Computed values

compound & symmetry & method & result & experiment \\
\hline
KPdH & Cmcm & MACE-MPA-0 (machine-learned potential) & arithmetic mean of the Voigt and Reuss shear moduli 7.41 GPa; Young's modulus (Voigt–Reuss–Hill average) 19.47 GPa; Poisson's ratio ν_H in the Hill approximation 0.314; isotropic aggregate V_P 2.777 km/s; aggregate shear-wave velocity V_S 1.445 km/s; elastic-constant Debye temperature T_D 169.6 K & - \\
Ag₅Sn & C2/m & PET-OMAD-S (machine-learned potential) & arithmetic mean of the Voigt and Reuss shear moduli 20.63 GPa; Young's modulus (Voigt–Reuss–Hill average) 57.68 GPa; Poisson's ratio ν_H in the Hill approximation 0.398; isotropic aggregate V_P 3.433 km/s; aggregate shear-wave velocity V_S 1.414 km/s; elastic-constant Debye temperature T_D 183.0 K & - \\
ordered Cd₀.₆Zn₀.₄Te & Cm & PBEsol & arithmetic mean of the Voigt and Reuss shear moduli 17.30 GPa; Young's modulus (Voigt–Reuss–Hill average) 45.93 GPa; highest Γ-point phonon frequency of the simulation cell 177.8 cm^-1; Poisson's ratio ν_H in the Hill approximation 0.328; isotropic aggregate V_P 3.402 km/s; aggregate shear-wave velocity V_S 1.723 km/s & - \\
La2YBiTe2 & C2 & PET-OMAD-S (machine-learned potential) & arithmetic mean of the Voigt and Reuss shear moduli 14.70 GPa; Young's modulus (Voigt–Reuss–Hill average) 40.63 GPa; excess enthalpy over a mechanical mixture of Immm Y₃BiTe₂ and Immm La₃BiTe₂ 6.003 meV per atom; Poisson's ratio ν_H in the Hill approximation 0.382; isotropic aggregate V_P 3.269 km/s; aggregate shear-wave velocity V_S 1.430 km/s & - \\
ScAuIn & P6₃/mmc & PET-OMat-S (machine-learned potential) & arithmetic mean of the Voigt and Reuss shear moduli 26.57 GPa; Young's modulus (Voigt–Reuss–Hill average) 72.06 GPa; elastic modulus C11 135.8 GPa; elastic modulus C12 81.88 GPa; elastic modulus C13 45.58 GPa; elastic modulus C33 137.0 GPa & - \\
ordered Sc₂Ni₃Si₀.₅Ge₀.₅ & P3̄m1 & PET-OMat-S (machine-learned potential) & arithmetic mean of the Voigt and Reuss shear moduli 70.99 GPa; Young's modulus (Voigt–Reuss–Hill average) 181.2 GPa; highest Γ-point phonon frequency of the simulation cell 367.6 cm^-1; excess enthalpy over a mechanical mixture of P63/mmc Sc₂Ni₃Si and P63/mmc Sc₂Ni₃Ge -0.918 meV per atom; Poisson's ratio ν_H in the Hill approximation 0.276; isotropic aggregate V_P 6.071 km/s & - \\
V₇WMo₄Pd₄ & I4mm & PET-MAD-S 1.6 (machine-learned potential) & arithmetic mean of the Voigt and Reuss shear moduli 73.59 GPa; Young's modulus (Voigt–Reuss–Hill average) 194.1 GPa; highest Γ-point phonon frequency of the simulation cell 274.2 cm^-1; excess enthalpy over a mechanical mixture of P4/nmm V₂MoPd and P4/nmm W₂MoPd -24.82 meV per atom; Poisson's ratio ν_H in the Hill approximation 0.318; isotropic aggregate V_P 5.350 km/s & - \\
Cd2Zn2S3Se & Cm & HSE06 & arithmetic mean of the Voigt and Reuss shear moduli 23.71 GPa; Young's modulus (Voigt–Reuss–Hill average) 63.21 GPa; Poisson's ratio ν_H in the Hill approximation 0.333; isotropic aggregate V_P 4.489 km/s; aggregate shear-wave velocity V_S 2.246 km/s; elastic-constant Debye temperature T_D 262.1 K & - \\
Zr₂TiV₆Mn₃ & Immm & MACE-MPA-0 (machine-learned potential) & arithmetic mean of the Voigt and Reuss shear moduli 40.37 GPa; Young's modulus (Voigt–Reuss–Hill average) 111.6 GPa; excess enthalpy over a mechanical mixture of Immm TiV₂Mn and Immm ZrV₂Mn 0.751 meV per atom; Poisson's ratio ν_H in the Hill approximation 0.382; isotropic aggregate V_P 5.575 km/s; aggregate shear-wave velocity V_S 2.437 km/s & - \\
ordered Mg₀.₂₅Cd₀.₇₅S₀.₇₅Se₀.₂₅ & Cm & PET-OMAD-S (machine-learned potential) & arithmetic mean of the Voigt and Reuss shear moduli 15.48 GPa; Young's modulus (Voigt–Reuss–Hill average) 42.55 GPa; Poisson's ratio ν_H in the Hill approximation 0.375; isotropic aggregate V_P 4.163 km/s; aggregate shear-wave velocity V_S 1.863 km/s; elastic-constant Debye temperature T_D 214.0 K & - \\
ordered Ba₂Sn₀.₅Ge₀.₅O₄ & Pm & rigid-ion Morse (force field) & arithmetic mean of the Voigt and Reuss shear moduli 18.97 GPa; Young's modulus (Voigt–Reuss–Hill average) 50.32 GPa; highest Γ-point phonon frequency of the simulation cell 849.5 cm^-1; excess enthalpy over a mechanical mixture of Ama2 Ba₂GeO₄ and Ama2 Ba₂SnO₄ 4.811 meV per atom; Poisson's ratio ν_H in the Hill approximation 0.326; isotropic aggregate V_P 3.688 km/s & - \\
B₅PAs₂Sb₂ & Imm2 & PET-OMat-S (machine-learned potential) & arithmetic mean of the Voigt and Reuss shear moduli 98.86 GPa; Young's modulus (Voigt–Reuss–Hill average) 231.3 GPa; Poisson's ratio ν_H in the Hill approximation 0.170; empirical-model Hv 14.93 GPa; isotropic aggregate V_P 6.893 km/s; aggregate shear-wave velocity V_S 4.348 km/s & - \\
Fe4Ir4Mn4Al3Ga & P-43m & MACE-MPA-0 (machine-learned potential) & arithmetic mean of the Voigt and Reuss shear moduli 56.68 GPa; Young's modulus (Voigt–Reuss–Hill average) 153.2 GPa; highest Γ-point phonon frequency of the simulation cell 335.6 cm^-1; excess enthalpy over a mechanical mixture of F4̄3m FeIrMnGa and F4̄3m FeIrMnAl 1.233 meV per atom; Poisson's ratio ν_H in the Hill approximation 0.351 & - \\
TaVPd10 & C2/m & SevenNet-0 (machine-learned potential) & arithmetic mean of the Voigt and Reuss shear moduli 43.68 GPa; Young's modulus (Voigt–Reuss–Hill average) 120.7 GPa; highest Γ-point phonon frequency of the simulation cell 203.1 cm^-1; excess enthalpy over a mechanical mixture of Cmmm VPd₅ and Cmmm TaPd₅ -13.45 meV per atom; Poisson's ratio ν_H in the Hill approximation 0.382; isotropic aggregate V_P 4.421 km/s & - \\
Ta5Tl3 & Cmmm & PET-OMat-S (machine-learned potential) & arithmetic mean of the Voigt and Reuss shear moduli 51.03 GPa; Young's modulus (Voigt–Reuss–Hill average) 137.2 GPa; highest Γ-point phonon frequency of the simulation cell 163.6 cm^-1; Poisson's ratio ν_H in the Hill approximation 0.344; isotropic aggregate V_P 3.670 km/s; aggregate shear-wave velocity V_S 1.790 km/s & - \\
Cu₂ZrF₈ & I422 & SevenNet-l3i5 (machine-learned potential) & arithmetic mean of the Voigt and Reuss shear moduli 23.86 GPa; Young's modulus (Voigt–Reuss–Hill average) 60.29 GPa; elastic modulus C11 46.06 GPa; elastic modulus C12 23.77 GPa; elastic modulus C13 39.48 GPa; elastic modulus C33 153.7 GPa & - \\
CaLa₂HfO₆ & P2₁/c & PBEsol & arithmetic mean of the Voigt and Reuss shear moduli 65.10 GPa; Young's modulus (Voigt–Reuss–Hill average) 169.2 GPa; Poisson's ratio ν_H in the Hill approximation 0.300; isotropic aggregate V_P 5.735 km/s; aggregate shear-wave velocity V_S 3.067 km/s & - \\
ordered GaGeTe₀.₂₅S₀.₇₅ & Pm & PET-OMat-S+D3(BJ) (machine-learned potential) & arithmetic mean of the Voigt and Reuss shear moduli 18.99 GPa; Young's modulus (Voigt–Reuss–Hill average) 47.75 GPa; highest Γ-point phonon frequency of the simulation cell 311.2 cm^-1; excess enthalpy over a mechanical mixture of R3̄m GaGeTe and R3̄m GaGeS 8.961 meV per atom; Poisson's ratio ν_H in the Hill approximation 0.257 & - \\
BaSr₂Sc₂O₆ & I4/mmm & SevenNet-l3i5 (machine-learned potential) & arithmetic mean of the Voigt and Reuss shear moduli 43.22 GPa; Young's modulus (Voigt–Reuss–Hill average) 112.8 GPa; elastic modulus C11 131.4 GPa; elastic modulus C12 94.75 GPa; elastic modulus C13 59.74 GPa; elastic modulus C33 174.7 GPa & - \\
CsLiCdO₂ & C2/m & PBEsol & arithmetic mean of the Voigt and Reuss shear moduli 13.99 GPa; Young's modulus (Voigt–Reuss–Hill average) 38.27 GPa; Poisson's ratio ν_H in the Hill approximation 0.368; isotropic aggregate V_P 3.475 km/s; aggregate shear-wave velocity V_S 1.589 km/s; elastic-constant Debye temperature T_D 207.2 K & - \\
Sc₂Te₃ & P2₁/m & SevenNet-l3i5 (machine-learned potential) & arithmetic mean of the Voigt and Reuss shear moduli 14.10 GPa; Young's modulus (Voigt–Reuss–Hill average) 36.55 GPa; Poisson's ratio ν_H in the Hill approximation 0.296; isotropic aggregate V_P 3.076 km/s; aggregate shear-wave velocity V_S 1.656 km/s; elastic-constant Debye temperature T_D 176.1 K & - \\
ordered In₀.₂₅Ga₀.₇₅S & Cm & PET-OMat-S+D3(BJ) (machine-learned potential) & arithmetic mean of the Voigt and Reuss shear moduli 20.73 GPa; Young's modulus (Voigt–Reuss–Hill average) 51.45 GPa; highest Γ-point phonon frequency of the simulation cell 346.9 cm^-1; excess enthalpy over a mechanical mixture of P63/mmc GaS and P63/mmc InS 18.57 meV per atom; Poisson's ratio ν_H in the Hill approximation 0.241 & - \\
MgNbRuAl & F4̄3m & PBEsol & arithmetic mean of the Voigt and Reuss shear moduli 71.52 GPa; Young's modulus (Voigt–Reuss–Hill average) 187.4 GPa; elastic modulus C11 216.0 GPa; elastic modulus C12 138.2 GPa; elastic modulus C44 107.5 GPa & - \\
La3Y5Bi4As2Te2 & Cm & MACE-MPA-0 (machine-learned potential) & arithmetic mean of the Voigt and Reuss shear moduli 32.25 GPa; Young's modulus (Voigt–Reuss–Hill average) 80.88 GPa; highest Γ-point phonon frequency of the simulation cell 167.5 cm^-1; excess enthalpy over a mechanical mixture of P2/m La₄Bi₂AsTe and P2/m Y₄Bi₂AsTe 19.34 meV per atom; Poisson's ratio ν_H in the Hill approximation 0.254; isotropic aggregate V_P 3.737 km/s & - \\
ScHf₂Si₂ & P4/mbm & MACE-MPA-0 (machine-learned potential) & arithmetic mean of the Voigt and Reuss shear moduli 88.57 GPa; Young's modulus (Voigt–Reuss–Hill average) 212.9 GPa; elastic modulus C11 236.6 GPa; elastic modulus C12 51.84 GPa; elastic modulus C13 81.38 GPa; elastic modulus C33 171.8 GPa & - \\
AgCdHgBSe₄ & I4̄ & PET-MAD-S 1.6 (machine-learned potential) & arithmetic mean of the Voigt and Reuss shear moduli 20.97 GPa; Young's modulus (Voigt–Reuss–Hill average) 56.26 GPa; elastic modulus C11 79.11 GPa; elastic modulus C12 48.92 GPa; elastic modulus C13 49.59 GPa; elastic modulus C33 78.55 GPa & - \\
Ag₂RhAu & Cmmm & PET-OMat-S (machine-learned potential) & arithmetic mean of the Voigt and Reuss shear moduli 34.18 GPa; Young's modulus (Voigt–Reuss–Hill average) 93.88 GPa; Poisson's ratio ν_H in the Hill approximation 0.373; isotropic aggregate V_P 3.648 km/s; aggregate shear-wave velocity V_S 1.640 km/s; elastic-constant Debye temperature T_D 214.9 K & - \\
InP & - & LDA & arithmetic mean of the Voigt and Reuss shear moduli 34.04 GPa; Young's modulus (Voigt–Reuss–Hill average) 88.07 GPa; elastic modulus C11 100.8 GPa; elastic modulus C12 56.30 GPa; elastic modulus C44 45.24 GPa; Poisson's ratio ν_H in the Hill approximation 0.294 & shear modulus = 34.3 GPa (isotropic average of measured elastic constants), Young's modulus = 89 GPa, C11 = 102.2 GPa (single crystal, 298 K), C12 = 57.6 GPa (cubic ZnS structure), C44 = 46 GPa (cubic ZnS structure), Poisson's ratio = 0.292 (isotropic average of measured elastic constants) \\
InGaAlN2P & C2 & SevenNet-l3i5 (machine-learned potential) & arithmetic mean of the Voigt and Reuss shear moduli 38.50 GPa; Young's modulus (Voigt–Reuss–Hill average) 102.9 GPa; highest Γ-point phonon frequency of the simulation cell 568.7 cm^-1; excess enthalpy over a mechanical mixture of Imm2 Ga₂AlN₂P and Imm2 In₂AlN₂P 1.555 meV per atom; Poisson's ratio ν_H in the Hill approximation 0.336; empirical-model Hv 5.814 GPa & - \\
Sc₄CS₃ & Cmmm & PET-MAD-S 1.6 (machine-learned potential) & arithmetic mean of the Voigt and Reuss shear moduli 76.61 GPa; Young's modulus (Voigt–Reuss–Hill average) 183.2 GPa; highest Γ-point phonon frequency of the simulation cell 464.8 cm^-1; Poisson's ratio ν_H in the Hill approximation 0.196; isotropic aggregate V_P 7.489 km/s; aggregate shear-wave velocity V_S 4.606 km/s & - \\
IrNi5PtAg & I212121 & PET-OMat-S (machine-learned potential) & arithmetic mean of the Voigt and Reuss shear moduli 72.25 GPa; Young's modulus (Voigt–Reuss–Hill average) 192.5 GPa; highest Γ-point phonon frequency of the simulation cell 256.8 cm^-1; excess enthalpy over a mechanical mixture of P4/mmm IrNi₆Ag and P4/mmm IrPt₆Ag -16.05 meV per atom; Poisson's ratio ν_H in the Hill approximation 0.332; isotropic aggregate V_P 4.744 km/s & - \\
Mg₃La₂Pd₂ & C2/m & MACE-MPA-0 (machine-learned potential) & arithmetic mean of the Voigt and Reuss shear moduli 21.59 GPa; Young's modulus (Voigt–Reuss–Hill average) 57.11 GPa; Poisson's ratio ν_H in the Hill approximation 0.322; isotropic aggregate V_P 3.859 km/s; aggregate shear-wave velocity V_S 1.976 km/s; elastic-constant Debye temperature T_D 227.9 K & - \\